First-principles data

According to PBE+D3(BJ), 2H-AlN (+2.4% biaxial strain in the (11-20) plane) (remark: without LO-TO splitting) has a highest zone-center phonon frequency of 691 cm-1. Experimentally, AlN (F-43m) has a highest zone-centre phonon of 646 cm⁻¹ (film, infrared spectroscopic ellipsometry).